Simulation summary

Compound, Symmetry, System, Functional, Remark, Result, experiment
Sc5RhGa4, P4/mmm, "(110) slab, film thickness 4.7 Å", PBEsol, doubtful, density of states within about 0.2 eV of the Fermi level 0.978 states/eV per atom, -
Nb3Au, P4/mmm, "(110) slab, film thickness 4.8 Å", PBEsol, -, work function 4.43 eV, -
Ca2Zn4AlGe3, P-4m2, "Ni substituting for Zn (site 3 of 3), 1 in 16", HSE06, -, substitution energy -0.97 eV, -
C40 VSi2, P6222, "(11-20) slab, film thickness 9.8 Å", r2SCAN, -, density of states within about 0.2 eV of the Fermi level 0.588 states/eV per atom, -
Fe8N, I4/mmm, "(101) slab, film thickness 12.4 Å", r2SCAN, -, calculated band gap 0.00 eV, -
Li2AgAsSe3S, Cm, -, HSE06, -, volume 23.4 Å³ per atom, -
PdAl6Ge2, P31m, "neutral Pd-on-Al antisite (Pd_{Al}) (11-fold site), 27-atom supercell, elemental reference states", PBEsol, -, formation energy -1.10 eV, -
Sc4SiAsS2, P2/m, "neutral vacancy on the As sublattice (V_{As}), 32-atom supercell, elemental reference states", PBEsol, -, formation energy 3.08 eV, -
Nb3TiC2Ge2, P3m1, -, optB88-vdW, -, density of states within about 0.4 eV of the Fermi level 0.476 states/eV per atom, -
Hf2SnS5Se, Cm, -, LDA, doubtful: it includes the strain energy of another functional's geometry, energy of mixing from Hf3S5Se and Sn3S5Se in the Cm structure 24.60 meV/atom, -
TaMo15, Pm-3m, "neutral Ta-on-Mo antisite (Ta_{Mo}) (site 1 of 4), Ta-rich limit, 32-atom supercell", PBEsol, -, formation energy -0.55 eV, -
Sc5Ru4Pt, P4/mmm, "(101) slab, film thickness 12.5 Å", HSEsol, -, work function 3.47 eV, -
tetragonal perovskite KNbO3, -, "Ca atom occupying a K lattice site (Ca_{K}), 1 in every 8 substituted", r2SCAN, doubtful, substitution energy -1.96 eV, -
β-BiF3, -, "(100) slab, film thickness 16.3 Å", PBEsol, -, electron affinity 3.09 eV, -
CrRhAs, P31m, -, PBEsol, not the ground state, density of states within about 0.4 eV of the Fermi level 0.901 states/eV per atom; spin polarisation near the Fermi level 27.97 %; largest spin moment on one atom 3.129 μB, "CrRhAs (P-62m): ordered moment 2.21 μB (for Cr, 3.5 K, neutron powder diffraction)"
GaAl2N2P, P3m1, -, BEEF-vdW, doubtful: it includes the strain energy of another functional's geometry, formation energy -0.56 eV per atom, -
CoPt2, I4/mmm, "(100) slab, film thickness 4.0 Å", HISS, -, magnetic moment 1.10 μB per atom, -
Hf3Zr3AuSb2, P-62m, "(10-10) slab, film thickness 20.0 Å", r2SCAN+SOC, -, density of states within about 0.2 eV of the Fermi level 0.810 states/eV per atom, -
Sn2Ge6SeTe7, P1, "neutral vacancy on the Ge sublattice (V_{Ge}) (site 3 of 6), 32-atom supercell", r2SCAN, -, calculated widest gap near the Fermi level 0.328 eV; calculated gap between filled and empty levels 0.000 eV, -
cubic BaSnO3, Pm-3m, -, r2SCAN+SOC, -, calculated band gap 1.57 eV, band gap 3.1 eV (perovskite)
CuGeP2, I-42d, -, HSE06, -, density of states within about 0.2 eV of the Fermi level 0.434 states/eV per atom, -
PtPd8, I4/mmm, "(001) slab, film thickness 7.8 Å", r2SCAN, -, work function 5.13 eV, -
NbRh, P4/mmm, "(101) slab, film thickness 6.8 Å", TM, doubtful: it includes the strain energy of another functional's geometry, surface energy 2.75 J/m², -
Hf5ZrC4N2, P3m1, -, vdW-DF2, -, density of states within about 0.4 eV of the Fermi level 0.178 states/eV per atom, -
Hf3SSeTe4, P3m1, "neutral vacancy on the Hf sublattice (V_{Hf}) (next to 3 S), 36-atom supercell, elemental reference states", HSE06+D3(BJ), doubtful: it includes the strain energy of another functional's geometry, formation energy 5.48 eV, -
ordered Sn0.25Ge0.125Si0.625, P3m1, -, B3PW91, -, calculated widest gap near the Fermi level 0.674 eV; calculated gap between filled and empty levels 0.674 eV, -
CaPd3Bi, Imma, "neutral Bi-on-Ca antisite (Bi_{Ca}), 30-atom supercell", PBEsol, -, density of states within about 0.4 eV of the Fermi level 0.491 states/eV per atom, -
Sc5Fe, C2/m, "(110) slab, film thickness 12.2 Å", vdW-DF-C09, doubtful: it includes the strain energy of another functional's geometry, surface energy 1.82 J/m², -
CsHgAlF6, P312, "neutral interstitial Cs (Cs_{i}), 27-atom supercell", r2SCAN+D3(BJ)-ATM, doubtful, calculated widest gap near the Fermi level 2.392 eV, -
ordered Sn1.5Ge2.5C, Imm2, "(100) slab, film thickness 7.7 Å", PET-OMAD-S (machine-learned potential), -, surface energy 0.74 J/m², -
TiAu2, I4/mmm, "Ge atom occupying an Au lattice site (Ge_{Au}), 1 in every 18 substituted", PBEsol+DMFT, -, largest lasting moment of a d shell in the paramagnet 0.654 μB; largest instantaneous moment of a d shell 1.714 μB, -
In4AlN3P2, R3m, "(11-20) slab, film thickness 7.3 Å", HSE06, -, calculated band gap 1.32 eV, -